EAM (force field) run on orthorhombic Pt7NiZr [Fmm2] finished: mean atomic volume = 15.4 Å³/atom
r2SCAN meta-GGA run on Sc2Te3 [C2/c] finished: mean atomic volume = 30.4 Å³/atom; vs measured: Sc2Te3 (Fddd): volume 29.41 Å³/atom (298 K, diffraction)
rVV10 run on monoclinic Sn2Ge2S3Se5 [Pm] finished: mean atomic volume = 24.3 Å³/atom
r2SCAN meta-GGA run on cubic manganese aluminum (MnAl) [Pm-3m] finished: mean atomic volume = 13.9 Å³/atom
r2SCAN meta-GGA run on ZrTi3Ge2 [I4mm] finished: mean atomic volume = 17.2 Å³/atom
DFT (PBEsol) run on rhombohedral ordered BaSi1.25Ge0.75 [R3] finished: mean atomic volume = 25.8 Å³/atom
DFT (PBEsol) run on L12 CrNi3 [Pm-3m] finished: mean atomic volume = 10.7 Å³/atom
PET-OMat-S (machine-learned potential) run on tetragonal Au9MnTa2 [P4/mmm] finished: mean atomic volume = 17.9 Å³/atom
DFT (PBEsol) run on orthorhombic Ga3Al3As2Sb4 [C222] finished: mean atomic volume = 21.3 Å³/atom
SevenNet-l3i5 (machine-learned potential) run on trigonal LiRbGeF6 [P312] finished: mean atomic volume = 16.2 Å³/atom
r2SCAN meta-GGA run on orthorhombic Zn2AuPdSr2 [Pmc2_1] finished: mean atomic volume = 22.9 Å³/atom
r2SCAN meta-GGA run on orthorhombic Cd2BeSeTe2 [Imm2] finished: mean atomic volume = 28.5 Å³/atom
DFT (PBEsol) run on orthorhombic Al2GaSc3P6 [C222] finished: mean atomic volume = 19.7 Å³/atom
r2SCAN meta-GGA run on monoclinic ZnPdMg3 [C2/m] finished: mean atomic volume = 17.5 Å³/atom
r2SCAN meta-GGA run on orthorhombic InBi3Te6 [Cmc2_1] finished: mean atomic volume = 36.5 Å³/atom
DFT (PBEsol) run on tetragonal Sr2Ba2SiGe [P-4m2] finished: mean atomic volume = 38.9 Å³/atom
HSE06+D3 run on rhombohedral MgCaP2Te6 [R3] finished: mean atomic volume = 31.9 Å³/atom
MACE-MPA-0 (machine-learned potential) run on CaAuZn2 [P21/m] finished: mean atomic volume = 20.0 Å³/atom
PET-OMat-S (machine-learned potential) run on monoclinic ordered Cd0.75Mg0.25S [Cm] finished: mean atomic volume = 25.4 Å³/atom
r2SCAN meta-GGA run on wolframite-type ferrous molybdate [P2/c] finished: mean atomic volume = 10.7 Å³/atom
r2SCAN meta-GGA run on SrH2F4 [Fddd] finished: mean atomic volume = 12.3 Å³/atom
SevenNet-l3i5 (machine-learned potential) run on rhombohedral IrFe3 [R-3m] finished: mean atomic volume = 11.9 Å³/atom
PET-OMAD-S (machine-learned potential) run on orthorhombic MgPd3 [Fmmm] finished: mean atomic volume = 14.9 Å³/atom
r2SCAN meta-GGA run on tetragonal BiPdMg2 [P4/mmm] finished: mean atomic volume = 21.0 Å³/atom
SevenNet-l3i5+D3(BJ) (machine-learned potential) run on BaCaF2 [R-3m] finished: mean atomic volume = 25.2 Å³/atom
r2SCAN meta-GGA run on monoclinic GaAlCu3Y2 [Cm] finished: mean atomic volume = 18.0 Å³/atom
DFT (PBEsol) run on monoclinic Co2ScYMg3 [C2/m] finished: mean atomic volume = 19.9 Å³/atom
vdW-DF3-opt1 run on LiAlS2 [R3m] finished: mean atomic volume = 17.1 Å³/atom
r2SCAN meta-GGA run on orthorhombic Mo2TiZrGe2 [Pmn2_1] finished: mean atomic volume = 16.7 Å³/atom
DFT (PBEsol) run on MgSc4PdCu2 [R-3m] finished: mean atomic volume = 18.1 Å³/atom
r2SCAN meta-GGA run on monoclinic CdZnLa2Si2 [C2] finished: mean atomic volume = 23.8 Å³/atom
MEAM (force field) run on hexagonal PdCo3 [P6_3/mmc] finished: mean atomic volume = 12.2 Å³/atom